Benchmark for ErMn6Ge6 (P6/mmm)

Lattice constant c
- calculated, DFT-PBE: 8.115 Å
- experiment: 8.142 Å

Lattice constant a
- calculated, DFT-PBE: 5.177 Å
- experiment: 5.221 Å